{"compound": "rhombohedral Y4Zr3O12", "space_group": "#148", "system": "(10-11) surface, 9.6 Å thin film", "method": "HSE06", "calculated bandgap energy [eV]": 5.06}
{"compound": "YClBr2", "space_group": "C2/m", "method": "HSE06+D3(BJ)", "calculated bandgap energy [eV]": 5.07}
{"compound": "α-ThCl4", "method": "HSE06", "calculated bandgap energy [eV]": 5.42}
{"compound": "monoclinic BaFeCuGa5", "space_group": "#12", "method": "HSE06", "calculated bandgap energy [eV]": 0.00}
{"compound": "monoclinic Mn3CoIr2Si6", "space_group": "#12", "method": "GGA-PBEsol", "calculated bandgap energy [eV]": 0.00}
{"compound": "Mo2Sn2SeS7", "space_group": "Pm", "method": "rev-vdW-DF2", "calculated bandgap energy [eV]": 0.00}
{"compound": "Ta2Al", "space_group": "I4/mcm", "experimental value": "Ta2Al (P42/mnm): band gap 0 eV (metallic, no gap)", "method": "r²SCAN+SOC", "calculated bandgap energy [eV]": 0.00}
{"compound": "orthorhombic TiIrGe", "space_group": "#62", "system": "(001) surface, 14.7 Å thin film", "experimental value": "bulk TiIrGe (Pnma): band gap 0 eV (a metal, no gap)", "method": "HSE06", "calculated bandgap energy [eV]": 0.00}
{"compound": "monoclinic CdMg2S2Se", "space_group": "#8", "method": "DD-r²SCANH", "calculated bandgap energy [eV]": 3.21}
{"compound": "rhombohedral Ni3Si4", "space_group": "#166", "system": "(11-20) surface, 5.4 Å thin film", "method": "HSE06", "calculated bandgap energy [eV]": 0.00}
{"compound": "rhombohedral BaZrO3", "space_group": "#167", "experimental value": "BaZrO3 (cubic perovskite, Pm-3m): band gap 5.3 eV", "method": "r²SCAN", "calculated bandgap energy [eV]": 3.75}
{"compound": "tetragonal Au3InSb2", "space_group": "#139", "system": "(110) surface, 8.4 Å thin film", "method": "GGA-PBEsol", "calculated bandgap energy [eV]": 0.00}